Simulation summary

1. In4Se3S [C2/m], sheet, 2 layers: PBEsol+D3 calculated band gap 1.17 eV
2. HfTiO4 [Pmn21], (100) surface, 3.9 Å film: DFT-PBEsol calculated band gap 4.35 eV [observed: HfTiO4 (orthorhombic, Pbcn): optical gap = 3.42 eV (nanostructure, nanocrystalline sputtered film, allowed indirect transition, optical transmission)]
3. ordered AlP₀.₅As₀.₅ [P-4m2], (100) face, 6.0 Å thick film: hybrid DFT (HSE06) calculated band gap 0.97 eV
4. K2PtCl6-type WRb₂Cl₆: DFT (r2SCAN) calculated band gap 0.00 eV
5. Al₂Ga₂SiO₈ [C2/m], (001) face, 14.9 Å thick film: r2SCAN+D4 calculated band gap 2.42 eV
6. In3PAs2 [C2], (100) surface, 18.9 Å film: DFT (LDA) calculated band gap 0.48 eV [observed: bulk In3PAs2 (alloy, F-43m): band gap = 0.7 eV (0 K, transmission edge and photoluminescence)]
7. SnMgP₂ [I-42d], (110) face, 6.3 Å thick film: DFT-PBEsol calculated band gap 0.60 eV
8. beta-tritin tetranitride, (0001) face, 6.9 Å thick film: PBEsol+D3 calculated band gap 0.19 eV [observed: bulk Sn3N4 (Fd-3m): band gap = 1.6 eV (powder, soft X-ray absorption and emission spectroscopy)]